r2SCAN+rVV10 predicts that PbMgO(TeO3) (space group Pnma) has an energy of formation of -1.72 eV per atom.
PBEsol predicts that Pt2Tl (space group P6/mmm) has an energy of formation of 0.08 eV per atom.
r2SCAN gives Ti2BeAl2 (space group I4/mmm) an energy of formation of -0.17 eV per atom.
r2SCAN+rVV10 gives Pb3Ti2O7 (space group Imm2) an energy of formation of -2.35 eV per atom.
r2SCAN+rVV10 predicts that LiSi(HF2)F4 (space group C2/c) has an energy of formation of -2.99 eV per atom.
Experiment gives ZnSe (F-43m) a formation enthalpy of -163 kJ/mol, or -0.8447 eV/atom (298 K). r2SCAN+rVV10 gives zinc-blende ZnSe (space group F-43m) an energy of formation of -0.82 eV per atom.
r2SCAN predicts that K4Sr2Sb2O (space group I4/mmm) has an energy of formation of -1.19 eV per atom.
r2SCAN gives Ni6Ga2C (space group Fm-3m) an energy of formation of -0.23 eV per atom.
r2SCAN predicts that CaAgZn (space group Pnma) has an energy of formation of -0.30 eV per atom.
r2SCAN+rVV10 predicts that KAgAl2Cl8 (space group I-4) has an energy of formation of -1.75 eV per atom.
In the lab, AgBr (Fm-3m) shows a formation enthalpy of -0.52 eV per atom (at 298 K, from a thermochemical table). r2SCAN predicts that AgBr (space group Cmcm) has an energy of formation of -0.41 eV per atom.
r2SCAN predicts that Ti4PbC2Bi (space group P-6m2) has an energy of formation of -0.64 eV per atom.
Experimentally, SbSI (phase not stated) has a formation enthalpy of -25.4 kcal/mol (vapour pressure measurement). rev-vdW-DF2 gives paraelectric SbSI (space group Pnma) an energy of formation of -0.35 eV per atom.
r2SCAN predicts that KIrO3 (space group Cmcm) has an energy of formation of -1.20 eV per atom.
r2SCAN gives Y2ReOs2Al (space group C2/m) an energy of formation of -0.40 eV per atom.
r2SCAN gives TlIn(BO3)2 (space group R-3) an energy of formation of -2.00 eV per atom.
r2SCAN gives TlSb(PO4)2 (space group P-3) an energy of formation of -1.98 eV per atom.
PBE gives Hf2SnN MAX phase an energy of formation of -0.98 eV per atom.
r2SCAN+rVV10 gives Lu2Ir2Al (space group Immm) an energy of formation of -1.03 eV per atom.
r2SCAN predicts that Ga3PTe3 (space group C222_1) has an energy of formation of -0.41 eV per atom.
r2SCAN predicts that RbLiO (space group Cmce) has an energy of formation of -1.52 eV per atom.
r2SCAN+rVV10 predicts that Ag2FeGaTe4 (space group P-4m2) has an energy of formation of -0.14 eV per atom.
r2SCAN gives NaLuW2O8 (space group I-4) an energy of formation of -2.71 eV per atom.
r2SCAN+rVV10 gives RbCrI3 (space group C2/c) an energy of formation of -1.03 eV per atom.
r2SCAN+rVV10 gives Na2CdSe2 (space group Ibam) an energy of formation of -1.03 eV per atom.
r2SCAN+rVV10 predicts that CsPd5TlTe2 (space group P4/mmm) has an energy of formation of -0.38 eV per atom.
r2SCAN+rVV10 predicts that FeGa2Te4 (space group I-4) has an energy of formation of -0.27 eV per atom.
r2SCAN predicts that Nb3C2S2 (space group R-3m) has an energy of formation of -0.89 eV per atom.
r2SCAN+D4 gives Ga2IBr (space group Cm) an energy of formation of -0.50 eV per atom.
r2SCAN+rVV10 predicts that BaCuZnAs2 (space group I-4m2) has an energy of formation of -0.70 eV per atom.
HSE06 gives Lu2ZnS4 (space group Fd-3m) an energy of formation of -1.86 eV per atom.
r2SCAN+rVV10 predicts that β-Zn2(SeO3)Cl2 has an energy of formation of -1.30 eV per atom.